When unstrained BN (hexagonal, P63/mmc) is measured, the band gap is 6.4 eV (approximate). Calculations on wurtzite boron nitride (-3% (101̄0) biaxial strain, out-of-plane dimension fixed) with GW (G0W0@PBE) yield a theoretical band gap of 6.7 eV.

With DFT-PBEsol, we obtain for MnPtIn (space group P6₃/mmc, hexagonal) a density of states within about 0.2 eV of the Fermi level of 0.568 states/eV per atom, a spin polarisation near the Fermi level of -35.18 % and a largest spin moment on one atom of 3.679 μB.

With DFT-PBE, we obtain for perovskite NaMoO₃ (remark: doubtful) a density of states within about 0.2 eV of the Fermi level of 0.213 states/eV per atom.

Calculations on chalcopyrite ZnSiAs2 (space group I-42d) (-3% biaxial strain in the (100) plane, other dimensions held) with DFT-PBEsol yield a mean distance to the nearest neighbour of 2.339 Å, a shortest distance from Si to its first shell of neighbours of 2.322 Å and a longest distance from Si to its first shell of neighbours of 2.326 Å.

With DFT-PBEsol, we obtain for GaInO₃ (space group Cm, monoclinic) a mean distance from the In site to its first shell of neighbours of 2.124 Å.

Calculations on ordered Cd₀.₇₅Zn₀.₂₅Se (space group P3m1, trigonal) (-2.25% (0001) biaxial strain, out-of-plane dimension fixed) with DFT-PBEsol yield a hole mass (harmonic mean over directions) of 0.180 m_e, an energy relative to the unstrained cell of 11.49 meV/atom and a mean in-plane stress, positive in tension of -2.938 GPa.

Calculations on Ge₂Bi₂SeSTe₃ (space group Cm, monoclinic) (at 8 GPa) with DFT-PBEsol yield a volume of 25 Å³ per atom.

As measured, NiS (R3m) has a highest zone-centre phonon of 370 cm⁻¹ (Raman). Calculations on NiS (nickel monosulfide) (space group P4₂/mmc, tetragonal) with PET-OMat-S (machine-learned potential) (remark: without LO-TO splitting) yield a highest zone-center phonon of 408 cm⁻¹.

Calculations on RbVWO₆ (space group Ima2, orthorhombic) with PBE+U yield a volume of 15 Å³ per atom.

Calculations on CaPbTi₂O₆ (space group Pmm2, orthorhombic) with WC (remark: doubtful) yield an electron effective mass of 0.80 electron masses.

Calculations on In₂Al₄N₃Sb₃ (space group P3m1, trigonal) (at 4 GPa) with r2SCAN+rVV10 yield a volume of 18 Å³ per atom.

With WC, we obtain for K₂TaNbSe₆ (space group P4/mmm, tetragonal) a formation energy of -0.8 eV per atom.

With DFT-PBEsol, we obtain for WO2 (space group Pa-3) (on the lattice of SnO2) a Poisson's ratio (Hill average) of 0.382, a longitudinal speed of sound in a polycrystal of 5.073 km/s, a transverse speed of sound in a polycrystal of 2.217 km/s and an elastic Debye temperature of 333.5 K.

With DFT-r2SCAN, we obtain for MnTiO₄ (space group Cmmm, orthorhombic) (remark: not the ground state; doubtful: it includes the strain energy of another functional's geometry) a formation energy of -2.7 eV per atom.

Calculations on In₃O₄ (space group Fd3̄m, cubic) with DFT-PBE (remark: without LO-TO splitting) yield a highest zone-center phonon of 436 cm⁻¹.

With SCAN, we obtain for Pd₂ZnBi (space group Fm3̄m, cubic) a theoretical band gap of 0.0 eV.